First-principles data

Ag1 Hf1 Zr1 (space group I4mm, No. 107) / DFT-PBEsol / volume 20.2 Å³ per atom
ordered CdS₀.₈Se₀.₂ (space group R3m, No. 160), -0.5% biaxial strain parallel to (0001) / DFT-PBEsol / electron band mass 0.09 mₑ
Au1 Ru1 Sr2 Zn6 (space group C2/m, No. 12) / HSE12s (remark: doubtful) / volume 22.9 Å³ per atom
Al2 Mn1 Ni1 (space group P4/mmm, No. 123) / MS0 / volume 12.3 Å³ per atom
chalcopyrite copper aluminum diselenide (space group I-42d, No. 122), +1.5% biaxial strain parallel to (100) / optB86b-vdW+U / reciprocal of the direction-averaged inverse hole effective mass 0.392 mₑ
Ru3 Si1 (space group Fm-3m, No. 225) / PBEsol+DMFT / largest persistent d-electron local moment in the paramagnet 0.722 μ_B / maximum equal-time d-shell moment 1.680 μ_B / effective mass enhancement 1.554
As2 Mn3 O8 (space group P-1, No. 2) / MACE-MPA-0 (machine-learned potential) (remark: not the ground state; without LO-TO splitting) / maximum zone-center phonon frequency (no LO-TO splitting) 794 cm^-1
β-tin monosulfide (space group Cmcm, No. 63) / hybrid DFT (HSE06) / volume 24.5 Å³ per atom [experiment: SnS (Pnma): volume 24.54 Å³/atom (diffraction)]
RuNi3Al4 (space group P4/mmm) / PET-OMat-S (machine-learned potential) (remark: without LO-TO splitting) / maximum zone-center phonon frequency (no LO-TO splitting) 418 cm^-1
B6 Ca1 O12 Pb2 (space group R-3, No. 148) / r²SCANh / calculated E_gap 5.69 eV
Co5 Ni3 Pd1 Pt1 (space group Amm2, No. 38) / DFT-PBEsol / volume 11.4 Å³ per atom
Mn1 Pt7 (space group I4/mmm, No. 139), under uniaxial strain of +1.5% in the [110] direction, other dimensions fixed / DFT-PBEsol / magnetic moment 0.56 μB per atom
triiron boride (space group I-42m, No. 121) / BLYP / magnetic moment 1.30 μB per atom
Al1 O6 Sc1 Y2 (space group C2/m, No. 12) / vdW-DF2 / calculated direct band gap 4.107 eV
ordered Mg₀.₅Cd₀.₅Se (space group P3m1, No. 156) / DFT-PBEsol / ΔE relative to P-6m2 -67.79 meV/atom
Cd2 S1 Te4 Zn3 (space group R3m, No. 160), [1-100]–[11-20] shear strain: +4.5% / hybrid DFT (HSE06) / calculated E_gap 1.01 eV